How well do first-principles methods describe C6H4F8N2O6 (P-1)?

### Volume
| source | value | notes |
|---|---|---|
| HSE06+D3(BJ) | 11.41 Å³/atom | calculated |
| rVV10 | 10.46 Å³/atom | calculated |
| HSE06+D3 | 10.78 Å³/atom | calculated |
| PET-OMat-S+D3(BJ) (machine-learned potential) | 11.34 Å³/atom | calculated |
| r2SCAN+D3(BJ) | 10.53 Å³/atom | calculated |
| r2SCAN+rVV10 | 10.13 Å³/atom | calculated |
| experiment | 11.69 Å³/atom | 293 K, diffraction |